DFT results

formula & space group & system & method & remark & result & measured \\
\hline
L12 Au₃Cu & - & [110]–[001] shear strain: +1.2% & DFT-PBEsol & - & lowest optical-branch frequency at the BZ center (negative for an imaginary mode) 85.00 1/cm & - \\
Hf₅In & P4/mmm & in the Nb₅In lattice & N12 & - & density of electronic states g(E) within roughly 0.2 eV on either side of the Fermi level 1.252 states/eV per atom & - \\
Ba2IrH5 & I4mm & - & DFT (LDA) & doubtful & conduction-band effective mass 0.89 m0 & - \\
ZrTiPt₂Si₂ & P4̄m2 & (001) plane strained biaxially by -3% & hybrid DFT (HSE06) & - & calculated minimum vertical band gap 1.625 eV & - \\
copper zinc tin sulphide & I4̄2m & - & DFT-PBEsol & - & V/N 19.4 Å^3/atom & Cu2ZnSnS4 (I-4): volume 20.02 Å³/atom (293 K, diffraction) \\
SrCu₂SiS₃Se & P1 & - & PET-MAD-S 1.6 (machine-learned potential) & without LO-TO splitting & maximum zone-center phonon frequency (no LO-TO splitting) 508 1/cm & - \\
PbSi₆C & P3m1 & - & hybrid DFT (HSE06) & - & calculated energy gap 0.00 eV & - \\
ScGa2AlO6 & C2/m & - & hybrid DFT (HSE06) & - & calculated minimum vertical band gap 3.591 eV & - \\